Computed values

## lithium triniobate (LiNb3O8) (No. 14)
HSE06 results
calculated least direct gap: 4.78 eV
calculated band gap with spin-orbit coupling: 4.73 eV
density: 5.00 g/cm³
energy above competing phases: -2 meV/atom
observed: band gap = 3.71 eV (powder, diffuse reflectance)

## La3SbO7 (No. 63)
HSE06 results
calculated least direct gap: 4.97 eV

## TlPbBr3 (No. 63)
HSEsol results
calculated least direct gap: 3.18 eV
calculated band gap with spin-orbit coupling: 2.50 eV
density: 6.39 g/cm³
energy above competing phases: 8 meV/atom

## K2HgSe2 (No. 139)
HSE06 results
calculated least direct gap: 2.62 eV
calculated band gap with spin-orbit coupling: 2.36 eV
density: 3.73 g/cm³
energy above competing phases: -48 meV/atom

## cristobalite-like GeSe2 (I-42d)
HSE06+D3 results
calculated least direct gap: 2.69 eV
density: 5.00 g/cm³
energy above competing phases: -36 meV/atom
observed: GeSe2 (P21/c): band gap = 2.5 eV (crystalline); GeSe2 (amorphous): density = 4.16 g/cm³ (293 K)

## bismuth indate (BiInO3) (No. 54)
HSE06 results
calculated least direct gap: 2.57 eV
calculated band gap with spin-orbit coupling: 2.45 eV
density: 7.79 g/cm³
energy above competing phases: 60 meV/atom

## tungsten disulfide (WS2) (No. 194)
HSE06+D3 results
calculated least direct gap: 2.40 eV
density: 8.19 g/cm³
energy above competing phases: -911 meV/atom
observed: smallest direct gap = 1.97 eV (spectroscopic ellipsometry), density = 7.732 g/cm³ (tungstenite, calculated from X-ray cell)

## ZnInON (No. 26)
HSE06 results
calculated least direct gap: 1.12 eV

## thortveitite-type scandium pyrogermanate (No. 12)
r²SCAN0 results
calculated least direct gap: 7.69 eV
calculated band gap with spin-orbit coupling: 7.67 eV
density: 4.27 g/cm³
energy above competing phases: -3 meV/atom

## CdAlON (Pmc21)
HSE06 results
calculated least direct gap: 0.68 eV

## Cu2ZnSiTeS3 (No. 1)
HSE06 results
calculated least direct gap: 2.32 eV

## NaBaY(BO3)2 (R-3)
HSE06 results
calculated least direct gap: 5.63 eV

## Pb2PtO6 (No. 58)
HSE06 results
calculated least direct gap: 0.96 eV

## LaPrS3 (No. 62)
HSE06 results
remark: 4f levels left out
calculated least direct gap: 1.63 eV

## Sr4V2O9 (No. 165)
HSE06 results
calculated least direct gap: 3.52 eV

## ScV2O6 (No. 4)
r²SCAN+U results
calculated least direct gap: 1.01 eV